Within r2SCAN meta-GGA, a 2D slab of SnHfS4 is found to have an ionization potential (IP) of 6.81 eV. Li5TaO5 [C2/m] was studied in DFT (PBE) (remark: doubtful: it includes the strain energy of another functional's geometry), where its E_form equals -2.34 eV atom⁻¹. PbCa2BaO [P4/mmm] was studied in DFT (PBEsol), where its volume equals 25.9 Å^3/atom. Within PET-OMAD-S (machine-learned potential), LiAgClBr [P3m1] ((10-10) plane strained biaxially by +3%) is found to have an E_strained − E_unstrained of 3.175 meV per atom and an average in-plane stress (σ_xx + σ_yy)/2 (tensile > 0) of 0.725 GPa. Within HSE06@PBE, a 2D slab of Zr3Cl4F2 (+1.5% in-plane uniaxial strain perpendicular to the shortest lattice vector) is found to have a calculated min. direct gap of 1.837 eV. NbSeTe [P-3m1] was studied in DFT-LDA, where its volume equals 23.1 Å^3/atom. Within GFN1-xTB (tight binding), wurtzite GaP [P6_3mc] (under uniaxial strain of +0.5% in the [11-20] direction) is found to have a lowest zone-center optical phonon frequency (negative if imaginary) of 71.78 1/cm. rock-salt SnS was studied in PET-OMAD-S (machine-learned potential), where its bulk modulus B equals 62 GPa. As measured, SnS (Pnma) has a bulk modulus of 36.6 GPa (synchrotron powder XRD under pressure). ordered Zr0.5Ti0.5O2 [P-4m2] (under an applied pressure of 2 GPa) was studied in SevenNet-0 (machine-learned potential), where its volume equals 10.7 Å^3/atom. Within PET-OMAD-S (machine-learned potential), C40 CrSi2 is found to have a volume of 11.6 Å^3/atom. Measurements on CrSi2 (P6222) find a volume of 12.02 Å³/atom (diffraction). Within MACE-MPA-0 (machine-learned potential), Sn2CdMgO6 [Pmn2_1] ((001) plane strained biaxially by +0.75%) is found to have an E_strained − E_unstrained of 1.143 meV per atom and an average in-plane stress (σ_xx + σ_yy)/2 (tensile > 0) of 2.024 GPa. CdPbTe2 [Cm] was studied in DFT (PBE) (remark: doubtful), where its D(E) averaged from about 0.2 eV below to about 0.2 eV above E_F equals 0.168 states/eV per atom. Within RPBE, Ge4WPbO8 [P2/m] (in the Ge4WSnO8 lattice) is found to have a D(E) averaged from about 0.4 eV below to about 0.4 eV above E_F of 0.239 states/eV per atom. ReWCo2O8 [P2] was studied in DFT (PBE), where its density equals 7.818 g/cc, its mean distance to the closest neighbouring atom equals 1.896 Å, its unit-cell parameter a equals 4.632 Å, its cell parameter along the b axis equals 5.688 Å, its cell length c equals 4.965 Å and its cell angle beta (conventional cell) equals 90.11 °. Within r2SCAN meta-GGA, Si7Ge3Sn4 [R3m] (under an applied pressure of 3 GPa) is found to have a volumetric strain of -3.980 %. Fe6LiGe3Si [R3m] (under uniaxial strain of -1.2% in the [0001] direction) was studied in DFT (PBE), where its unit-cell parameter a equals 5.003 Å, its cell length c equals 19.11 Å, its density equals 7.071 g/cc, its mean distance to the closest neighbouring atom equals 2.426 Å, its minimum first-shell distance around Li equals 2.431 Å and its longest center-to-vertex distance in the Li coordination polyhedron equals 2.433 Å.